Compound & Symmetry & System & Method & Atomic volume [Å³ per atom] & experiment \\
\hline
magnesium mercury oxide MgHgO2 & No. 166 & 8 GPa & GGA-PBEsol & 12.4 & - \\
Co2RuSi2 & Fmmm & - & r²SCAN & 12.1 & - \\
MgZnSeS & No. 1 & - & r²SCAN & 22.2 & - \\
silver manganese indium telluride AgMn2InTe4 & No. 121 & - & MS0 & 32.1 & - \\
Ga2AlAsTe3 & Cm & - & LDA & 27.5 & - \\
SrZrSi2O7 & C2 & - & MACE-MPA-0 (machine-learned potential) & 13.4 & SrZrSi2O7 (P21/c): volume = 13.28 Å³/atom (295 K, diffraction) \\
barium strontium magnesium antimonide Ba2SrMg2Sb4 & No. 12 & - & r2SCAN+rVV10 & 33.7 & - \\
BiSbSeTe2 & No. 10 & - & rVV10 & 33.1 & - \\